{"formula": "β-In2Se3", "sg": "R-3m", "xc": "DFT-LDA", "G_Hill [GPa]": 22.54, "VRH Young's modulus [GPa]": 57.83, "elastic stiffness coefficient c11 [GPa]": 108.4, "elastic stiffness coefficient c12 [GPa]": 40.17, "elastic stiffness coefficient c13 [GPa]": 25.67, "elastic stiffness coefficient c33 [GPa]": 44.86}
{"formula": "La4PO4Cl", "sg": "C2/m", "xc": "SevenNet-0 (machine-learned potential)", "G_Hill [GPa]": 18.69, "VRH Young's modulus [GPa]": 49.74}
{"formula": "SrTaZn4Sb4", "sg": "P2/m", "xc": "MACE-MPA-0 (machine-learned potential)", "G_Hill [GPa]": 18.35, "VRH Young's modulus [GPa]": 50.09, "isotropic Poisson ratio (VRH)": 0.365, "longitudinal acoustic velocity (polycrystalline average) [km s⁻¹]": 3.427, "transverse elastic wave velocity in the polycrystal [km s⁻¹]": 1.582, "θD^el [K]": 186.5}
{"formula": "YScInN3", "sg": "P3m1", "xc": "PET-OMAD-S (machine-learned potential)", "G_Hill [GPa]": 97.91, "VRH Young's modulus [GPa]": 247.9, "elastic stiffness coefficient c11 [GPa]": 334.9, "elastic stiffness coefficient c12 [GPa]": 110.0, "elastic stiffness coefficient c13 [GPa]": 93.77, "elastic stiffness coefficient c33 [GPa]": 324.1}
{"formula": "wurtzite HgS", "xc": "Stillinger-Weber (force field)", "G_Hill [GPa]": 24.23, "VRH Young's modulus [GPa]": 65.04, "elastic stiffness coefficient c11 [GPa]": 102.7, "elastic stiffness coefficient c12 [GPa]": 54.01, "elastic stiffness coefficient c13 [GPa]": 49.00, "elastic stiffness coefficient c33 [GPa]": 107.7}
{"formula": "ordered CuCl0.5Br0.5", "sg": "R-3m", "xc": "DFT-LDA", "G_Hill [GPa]": 15.33, "VRH Young's modulus [GPa]": 43.28, "elastic stiffness coefficient c11 [GPa]": 104.4, "elastic stiffness coefficient c12 [GPa]": 72.36, "elastic stiffness coefficient c13 [GPa]": 71.66}
{"formula": "rock-salt RbF", "sg": "Fm-3m", "observed": "shear modulus 12.7 GPa, Young's modulus 33.35 GPa (NaCl structure, polycrystal, 298 K, Voigt-Reuss-Hill average of single-crystal constants, from single-crystal elastic constants), C11 57 GPa (rock salt, single crystal), C12 12.5 GPa (rock salt, single crystal), C44 9.1 GPa (rock salt, single crystal)", "xc": "r2SCAN meta-GGA", "G_Hill [GPa]": 14.12, "VRH Young's modulus [GPa]": 36.65, "elastic stiffness coefficient c11 [GPa]": 64.63, "elastic stiffness coefficient c12 [GPa]": 13.01, "elastic stiffness coefficient c44 [GPa]": 9.20}
{"formula": "ordered AuAl1.25Ga0.75", "sg": "P-42m", "case": "P-42m chemical order, 58% hetero-pairs", "xc": "MACE-MPA-0 (machine-learned potential)", "G_Hill [GPa]": 31.21, "VRH Young's modulus [GPa]": 84.01, "total energy with respect to the P-43m-ordered phase [meV atom⁻¹]": -1.545, "isotropic Poisson ratio (VRH)": 0.346, "longitudinal acoustic velocity (polycrystalline average) [km s⁻¹]": 4.002, "transverse elastic wave velocity in the polycrystal [km s⁻¹]": 1.943}
{"formula": "BP", "sg": "R-3m", "observed": "BP (F-43m): shear modulus 136 GPa, Young's modulus 362 GPa (polycrystal, nanoindentation)", "xc": "DFT (PBEsol)", "G_Hill [GPa]": 154.4, "VRH Young's modulus [GPa]": 352.1, "elastic stiffness coefficient c11 [GPa]": 395.1, "elastic stiffness coefficient c12 [GPa]": 67.65, "elastic stiffness coefficient c13 [GPa]": 37.44}
{"formula": "ordered Hg0.5Zn0.5S", "sg": "P3m1", "xc": "PET-OMat-S (machine-learned potential)", "G_Hill [GPa]": 23.48, "VRH Young's modulus [GPa]": 62.04, "elastic stiffness coefficient c11 [GPa]": 84.34, "elastic stiffness coefficient c12 [GPa]": 42.34, "elastic stiffness coefficient c13 [GPa]": 39.31, "elastic stiffness coefficient c33 [GPa]": 112.9}
{"formula": "Pb2SnTiO6", "sg": "P4mm", "xc": "SevenNet-l3i5+D3(BJ) (machine-learned potential)", "G_Hill [GPa]": 57.37, "VRH Young's modulus [GPa]": 147.6, "elastic stiffness coefficient c11 [GPa]": 250.3, "elastic stiffness coefficient c12 [GPa]": 81.90, "elastic stiffness coefficient c13 [GPa]": 77.52, "elastic stiffness coefficient c33 [GPa]": 124.3}
{"formula": "Nb2HfO6", "sg": "P42/mnm", "xc": "PET-OMat-S (machine-learned potential)", "G_Hill [GPa]": 96.04, "VRH Young's modulus [GPa]": 250.3, "elastic stiffness coefficient c11 [GPa]": 304.4, "elastic stiffness coefficient c12 [GPa]": 198.9, "elastic stiffness coefficient c13 [GPa]": 138.3, "elastic stiffness coefficient c33 [GPa]": 346.4}
{"formula": "Al3NPAs", "sg": "P3m1", "xc": "DFT (PBEsol)", "G_Hill [GPa]": 37.98, "VRH Young's modulus [GPa]": 100.5, "elastic stiffness coefficient c11 [GPa]": 138.0, "elastic stiffness coefficient c12 [GPa]": 70.59, "elastic stiffness coefficient c13 [GPa]": 58.48, "elastic stiffness coefficient c33 [GPa]": 206.3}
{"formula": "Hg4SSe3", "sg": "P3m1", "xc": "DFT (PBEsol)", "G_Hill [GPa]": 14.19, "VRH Young's modulus [GPa]": 39.08, "elastic stiffness coefficient c11 [GPa]": 72.79, "elastic stiffness coefficient c12 [GPa]": 46.47, "elastic stiffness coefficient c13 [GPa]": 38.03, "elastic stiffness coefficient c33 [GPa]": 84.81}
{"formula": "cubic BaTiO3", "sg": "Pm-3m", "case": "at p = 3 GPa", "observed": "BaTiO3 (P4mm) at ambient pressure: shear modulus 37 GPa (298 K); BaTiO3 (cubic, Pm-3m) at ambient pressure: Young's modulus 120 GPa (ceramic, above Tc), C11 214 GPa, C12 140 GPa, C44 119 GPa", "xc": "MACE-MPA-0 (machine-learned potential)", "G_Hill [GPa]": 111.2, "VRH Young's modulus [GPa]": 278.2, "elastic stiffness coefficient c11 [GPa]": 309.3, "elastic stiffness coefficient c12 [GPa]": 124.2, "elastic stiffness coefficient c44 [GPa]": 125.8}
{"formula": "ordered Sn0.125Si0.875", "sg": "I-42m", "case": "with the lattice vectors of GeSi7", "xc": "GFN1-xTB (tight binding)", "G_Hill [GPa]": 40.75, "VRH Young's modulus [GPa]": 107.6, "elastic stiffness coefficient c11 [GPa]": 138.8, "elastic stiffness coefficient c12 [GPa]": 80.46, "elastic stiffness coefficient c13 [GPa]": 80.48, "elastic stiffness coefficient c33 [GPa]": 139.2}